Computed values

compound  symmetry  case  method  remark  result  lab value
zinc-blende CdS  F-43m  +1% biaxial strain in the (110) plane  r²SCAN  -  V/N 26 A^3/atom  unstrained CdS (F-43m): volume 24.81 Å³/atom (diffraction)
BaSr3H4As4  Imm2  -  HSE  -  lowest q = 0 optical phonon frequency ν_opt (minus sign if imaginary) -340.0 1/cm  -
Ti2Pt2GeSi  P-4m2  -  GGA-PBEsol  doubtful  ε_s 23  -
TlZnF3  Pm-3m  -  PET-MAD-S 1.6 (machine-learned potential)  -  lowest q = 0 optical phonon frequency ν_opt (minus sign if imaginary) 76.12 1/cm; directionally averaged lattice thermal conductivity κ_L at 300 K 2.136 W m⁻¹ K⁻¹; average κ_L at 300 K (isotopically pure) 2.144 W m⁻¹ K⁻¹  -
TaPtAl  F-43m  -  SevenNet-0 (machine-learned potential)  -  V/N 19 A^3/atom  -
CsBi2F7  Cmmm  at 5 GPa  r²SCAN  -  computed energy band gap 4.2 eV  -
AlIn3P2Sb2  Cm  -  r2SCAN+SOC  -  directional harmonic mean hole mass ⟨1/m_h*⟩⁻¹ 0.113 m₀; E_mix (ref. Al2PSb and In2PSb, both Cm) 6.236 meV per atom  -
Ba2TlNbO6  I4/m  -  GGA-PBEsol  doubtful  directional harmonic mean hole mass ⟨1/m_h*⟩⁻¹ 0.806 m₀  -